Benchmark for Li2Ca2Ta3O10 (I4/mmm)

Volume
- calculated, r²SCAN: 12 Å³/atom
- lab: 11.85 Å³/atom (diffraction)